With SCAN, we obtain for LuYO3 (space group No. 156) a lowest optical phonon at the zone centre (negative if imaginary) of 139.3 cm⁻¹. Measurements on unstrained Cu2O (cuprite, Pn-3m) find a hole mass of 0.58 m_e. With DFT (PBEsol), we obtain for Cu2O (space group Pn-3m) (-0.5% biaxial strain in the (001) plane) a hole mass (harmonic mean over directions) of 0.358 m_e, an energy relative to the unstrained cell of 0.121 meV/atom and a mean in-plane stress, positive in tension of -0.198 GPa. When unstrained SiO2 (amorphous, vitreous) is measured, the electron mobility is 20 cm²/(V s) (approximate value). Calculations on stishovite (SiO2) (space group No. 136) (uniaxially strained by +1% along [100]) with PBEsol on HSE06 bands + spin-orbit coupling yield an electron mobility at 300 K (mean over directions) of 366.6 cm²/(V s), an electron mobility at 300 K (along the stress) of 342.5 cm²/(V s) and an electron mobility at 300 K (across the stress, on average) of 378.6 cm²/(V s). Calculations on ordered Cd0.5Mg0.5S0.5Se0.5 (space group No. 156) with DFT (PBEsol) yield a volume of 25.4 Å³/atom.